Calculated properties

Within PBEsol, Cd4SiGeO8 in F-43m is found to have an atomic volume of 12.1 Å3/atom. Within PET-OMAD-S (machine-learned potential), InGa2AlSb4 in Cm is found to have an atomic volume of 30.1 Å3/atom. LuRu2B2 in I4/mmm was studied in SevenNet-l3i5 (machine-learned potential) (remark: doubtful: this method may have relaxed the cell to another structure than the given one), where its atomic volume equals 12.6 Å3/atom. KSnP in R3m was studied in r2SCAN, where its atomic volume equals 29.6 Å3/atom. Within PET-OMAD-S (machine-learned potential), L12 titanium trialuminide in Pm-3m is found to have an atomic volume of 15.4 Å3/atom. Within PBEsol, YPt6B2 in P6/mmm is found to have an atomic volume of 16.1 Å3/atom. Within PET-OMat-S (machine-learned potential), La2CuSi in Pmm2 is found to have an atomic volume of 23.9 Å3/atom. Experiment gives Cl (Cmce) at ambient pressure a volume of 28.86 Å³/atom (113 K, diffraction). chlorine (Cl) in P21/c (pressurized to 3 GPa) was studied in LDA, where its atomic volume equals 20.1 Å3/atom. Within revTPSS, Zr2AgIn in Cmmm is found to have an atomic volume of 20.4 Å3/atom. Within r2SCAN+D3(BJ), SiC3N4 in Pm is found to have an atomic volume of 7.4 Å3/atom. As measured, WSe2 (P63/mmc) has a volume of 20.26 Å³/atom (diffraction). Within r2SCAN+rVV10, 2H-tungsten diselenide is found to have an atomic volume of 20.7 Å3/atom. Be2Si2Bi3Sb in C2 was studied in PET-OMAD-S (machine-learned potential), where its atomic volume equals 26.0 Å3/atom. Within r2SCAN+rVV10, Zr2S3Te in Pmn21 is found to have an atomic volume of 25.9 Å3/atom. Y2Au2Sn in Immm was studied in MACE-MPA-0 (machine-learned potential), where its atomic volume equals 24.2 Å3/atom. Co2AgAl in P3m1 (uniaxial [1-100] strain of +1%) was studied in r2SCAN, where its atomic volume equals 13.5 Å3/atom. Zn3SSeTe in Cm was studied in HSE06, where its atomic volume equals 23.8 Å3/atom.